rhombohedral CrCl3 (R-3), -1.5% uniaxial strain along [11-20] | r²SCAN+rVV10 | mean transverse normal strain 0.328 %
BaSnPCl (R3m), on the lattice of PbSnPCl | DFT (PBEsol) | average nearest-neighbor distance 2.835 Å | average nearest-neighbor distance at the 6-coordinate Ba site 2.999 Å
Mo2S3Se, sheet, +0.75% uniaxial strain along a shortest lattice vector | DFT (r2SCAN) (remark: doubtful) | CBM depth below vacuum 4.13 eV
rhombohedral Sb (R-3m), +1.5% biaxial strain in the (11-20) plane | DFT (PBEsol) | unit cell dimension a 4.352 Å | lattice parameter c 11.19 Å | mass density 6.690 g/cm^3 | average nearest-neighbor distance 2.917 Å | minimum distance from Sb to its nearest neighbors 2.917 Å | maximum distance from Sb to its first-shell neighbors 3.366 Å [experiment: unstrained Sb (R-3m): a = 4.308, c = 11.274 Å; unstrained Sb (hexagonal, R-3m): density 6.69 g/cm³ (293 K)]
AlGa5P6 (Cm) | DFT (r2SCAN) | atomic volume 20.3 A^3/atom
Lu2Mn2O7 (Fd-3m) | DFT (PBEsol) | Poisson's ratio from the Hill-averaged bulk and shear moduli 0.271 | polycrystalline longitudinal sound velocity 6.776 km s⁻¹ | transverse wave speed cT in a polycrystalline solid 3.796 km s⁻¹ | Debye temperature from elastic wave velocities 573.4 K
lithium calcium orthosilicate (Li2CaSiO4) (I-42m), external pressure of 7.5 GPa | DFT (PBE) | electron effective mass 0.51 m0
GdYGe2 (Amm2), +1% biaxial strain in the (100) plane, other dimensions held | DFT (PBEsol) | electronic DOS in a window of about ±0.2 eV centered on the Fermi energy 0.574 states/eV per atom | average Fermi velocity 3.986 10⁵ m/s | DOS spin polarization near EF -12.96 % | maximum local spin moment 6.998 Bohr magnetons | energy relative to the unstrained structure 2.805 meV atom⁻¹ | mean biaxial stress (tension positive) 1.979 GPa